## GeSb2Se2Te2 in R3m, sheet, 1 layer
GGA-PBE results
computed minimum direct band gap: 0.795 eV

## CaZrO3 in P3m1
HSE06@PBE results
computed minimum direct band gap: 5.614 eV

## HfGeO4(100) in Cmmm, 6.6 Å thick layer
PW91 results
computed minimum direct band gap: 1.462 eV

## alpha-PbO2(100), 10.1 Å thick layer
GGA-PBE results
computed minimum direct band gap: 0.243 eV

## InGa2Al2Sb5 in Imm2, (100) surface, 8.9 Å film
PBE+D3 results
computed minimum direct band gap: 0.779 eV

## CaMgSi(010) in Pnma, 8.8 Å thick layer
revPBE+D3(BJ) results
computed minimum direct band gap: 0.433 eV
experimental value: bulk CaMgSi (Pnma): band gap = 0.26 eV (photoemission)

## orthorhombic GeS
PBE0@PBE results
computed minimum direct band gap: 2.494 eV
experimental value: smallest direct gap = 1.7 eV (single crystal, 20 K, photoreflectance)

## HfSSe in P-3m1, 2D sheet, 2-layer slab
PBE0@PBE results
computed minimum direct band gap: 3.214 eV

## MgCd2Te3 in P3m1, (11-20) surface, 9.3 Å film
r²SCAN+D4 results
computed minimum direct band gap: 2.124 eV

## HgZn2S2Se(100) in Imm2, 7.9 Å thick layer
HSE06@PBE results
computed minimum direct band gap: 2.554 eV

## Cu4TiS4(001) in I-42m, 5.2 Å thick layer
GGA-PBEsol results
computed minimum direct band gap: 1.126 eV

## HfTiS4 in P2/m, sheet, 1 layer
DFT-LDA results
computed minimum direct band gap: 0.291 eV

## tetragonal γ-LiAlO2(001), 9.4 Å thick layer
PBEsol+D3 results
computed minimum direct band gap: 3.766 eV

## Sr2PdO3, (001)-oriented film, ≈13-Å-thick layer
DFT-LDA results
computed minimum direct band gap: 0.428 eV

## AgAsO2(001) in C2, 18.9 Å thick layer
HSE06@PBE results
computed minimum direct band gap: 3.780 eV

## Ga2AlAs3(010) in Imm2, 12.2 Å thick layer
PBE0@PBE results
computed minimum direct band gap: 2.524 eV

## HfSiC2 in R3m, (11-20) surface, 11.5 Å film
HSE06@PBE results
computed minimum direct band gap: 1.418 eV

## Sb4S3Se3 in Pm
DFT-LDA results
computed minimum direct band gap: 0.920 eV
experimental value: Sb4S3Se3 (alloy, Pnma): band gap = 1.33 eV (nanostructure, optical absorption)

## RbSbF6(11-20) in R-3, 11.6 Å thick layer
DFT-LDA results
computed minimum direct band gap: 5.008 eV

## GeSi3 in Pmc21, (010) surface, 6.7 Å film, hydrogen-capped
HSE06@PBE results
computed minimum direct band gap: 1.743 eV

## Si2GeSn in P3m1, (11-20) surface, 6.1 Å film, hydrogen-capped
DFT-LDA results
computed minimum direct band gap: 2.430 eV

## NaLiNb2Br12 in Pc, sheet, 2 layers
HSE06@PBE results
computed minimum direct band gap: 2.775 eV

## TaNO in C2/m, (100) surface, 12.4 Å film
GGA-PBE results
computed minimum direct band gap: 2.467 eV
experimental value: bulk TaNO (C2/m): smallest direct gap = 2.59 eV (powder, optical)

## HgS, (110)-oriented film, ca. 10 Å thick, outermost sulfur exchanged for tellurium
HSE06@PBE results
computed minimum direct band gap: 0.856 eV

## cubic SrF2 in Fm-3m, (111) surface, 16.9 Å film
GGA-PBE results
computed minimum direct band gap: 6.429 eV

## ordered Mg0.5Cd0.5O(110) in P4/mmm, 6.9 Å thick layer
HSE06@PBE results
computed minimum direct band gap: 3.310 eV

## CdZnO2 in Pmn21, (100) surface, 10.2 Å film
HSE06@PBE results
computed minimum direct band gap: 2.170 eV

## P2Se3 in P21/c, 2D sheet, 2-layer slab
PBE+D4 results
computed minimum direct band gap: 1.754 eV

## 2H-CuGaO2 in P63/mmc
DFT-LDA results
computed minimum direct band gap: 1.911 eV
experimental value: CuGaO2 (Pna21): band gap = 1.47 eV (powder, diffuse reflectance absorption edge)

## PdPtS2 in P2/m, (100) surface, 15.3 Å film
HSEsol results
remark: doubtful: the step to a band edge, which was taken from another method's bands, may not hold here
computed minimum direct band gap: 1.145 eV

## tetragonal AgGaS2(110), 8.0 Å thick layer
HSE06@PBE results
computed minimum direct band gap: 2.901 eV
experimental value: bulk AgGaS2 (chalcopyrite, I-42d): band gap = 2.7 eV (298 K)

## ZrSSe in Cm
r²SCANh results
computed minimum direct band gap: 1.512 eV